Measurements on unstrained InGaO3 (β-Ga2O3 type, C2/m) find a band gap of 3.3 eV (approximate). According to HSE06@PBE, hexagonal InGaO3 (-1.5% biaxial strain in the (11-20) plane) has a computed band gap Eg of 3.46 eV. When RbBr (Fm-3m) is measured, the highest zone-centre phonon is 88 cm⁻¹ (film, far-infrared transmission). At the SevenNet-l3i5+D3(BJ) (machine-learned potential) level, B2 rubidium bromide (+1.5% uniaxial strain along [110]) (remark: without LO-TO splitting) shows a maximum zone-center phonon frequency (no LO-TO splitting) of 79 1/cm. According to DFT-PBE, Pb2F2ClBr in P4mm (-1.5% uniaxial strain along [100]) has a V/N of 22.4 Å^3/atom. According to PET-OMat-S (machine-learned potential), VHfCN in R3m, no. 160 has a formation energy per atom of -1.05 eV atom⁻¹. According to DFT-PBE, MnFeAlSb in P21, no. 4 has a length of lattice vector a of 4.872 Å, a unit-cell parameter b of 4.940 Å, a lattice constant c of 4.912 Å, a density of 7.291 g/cc, a ⟨dNN⟩ of 2.516 Å and a β angle of the conventional unit cell of 90.04 degrees. According to DFT-PBE, PdNiGe2 in Pmn21 (-2.4% biaxial strain in the (010) plane) has a DOS within ~0.2 eV of EF of 0.281 states/eV per atom, an elastic strain energy of 7.509 meV atom⁻¹ and an average in-plane stress (σxx + σyy)/2 (tensile > 0) of -3.159 GPa. According to PET-OMat-S (machine-learned potential), Hf3GeO8 in Cmmm, no. 65 (at 9 GPa) has a V/N of 10.2 Å^3/atom. In experiments on Li2HOI (Pnma), the volume is 19.12 Å³/atom (diffraction). According to SevenNet-l3i5 (machine-learned potential), Li2HOI in Pnma, no. 62 has a V/N of 19.8 Å^3/atom. According to MACE-MPA-0 (machine-learned potential), open-framework elemental silicon (Si24) (-3.6% uniaxial strain along [010]) has an elastic strain energy of 13.41 meV atom⁻¹ and a uniaxial tensile stress (negative in compression) of -5.285 GPa. According to MACE-MPA-0 (machine-learned potential), Fe3PtNi4 in P4/mmm, no. 123 (-0.5% uniaxial strain along [001]) has a V/N of 12.0 Å^3/atom. According to SevenNet-l3i5 (machine-learned potential), W7Mo in C2/m, no. 12 (+1.6% uniaxial strain along [010]) has an elastic strain energy of 2.982 meV atom⁻¹ and a uniaxial tensile stress (negative in compression) of 3.682 GPa. At the DFT (LDA) level, silver cobaltite (AgCoO2) in R-3m, no. 166 (remark: doubtful: the cell is unstable against strain in DFT) shows an elastic constant C11 of 343.1 GPa, an elastic constant C12 of 145.5 GPa, an elastic constant C13 of 87.46 GPa, an elastic constant C33 of 162.6 GPa and an elastic constant C44 of -23.72 GPa. According to DFT-PBEsol, ScTaO4 in P-4m2 has a V/N of 10.4 Å^3/atom. At the DFT-PBEsol level, FeCo2Pt in C2/m, no. 12 shows a magnetization M of 1.64 μB/atom. At the PET-OMAD-S (machine-learned potential) level, MgGa2P2 in P63/mmc, no. 194 shows a frequency of the lowest Γ-point optical mode (negative values denote imaginary frequencies) of 54.33 1/cm. At the GW (G₀W₀@PBE) level, LaYAl2O6 in P-3m1, no. 164 shows a computed band gap Eg of 5.05 eV. According to DFT-PBE, SbSi2TaO8 in I-4m2, no. 119 has a V/N of 11.5 Å^3/atom. At the DFT-PBEsol level, Ti3Cr3Al2C4 in P-3m1 shows a formation energy per atom of -0.50 eV atom⁻¹. At the HSE06@PBE level, ZrHfO4 in I-4m2 (+1.5% biaxial strain in the (001) plane) shows a computed band gap Eg of 5.86 eV. According to DFT-PBEsol, MgSnO3 in Pm-3m has a B0 of 153 GPa. According to DFT-PBEsol, Cu3Cd in Pmmm, no. 47 has a density of 9.389 g/cc, a ⟨dNN⟩ of 2.538 Å, a length of lattice vector a of 2.904 Å, a unit-cell parameter b of 3.055 Å, a lattice constant c of 6.040 Å and an average nearest-neighbor distance at the 12-coordinate Cd site of 2.800 Å. According to PBE+U, BiMnVO6 in P42nm, no. 102 has a V/N of 12.2 Å^3/atom. At the rigid-ion Morse (force field) level, 2H-ScCuO2 in P63/mmc (+2.4% biaxial strain in the (10-10) plane, other dimensions held) (remark: without LO-TO splitting) shows a maximum zone-center phonon frequency (no LO-TO splitting) of 748 1/cm. According to DFT (LDA), TaVSi4 in P6222, no. 180 has a DOS within ~0.4 eV of EF of 0.394 states/eV per atom and a total energy with respect to the P2-ordered phase of 7.627 meV atom⁻¹.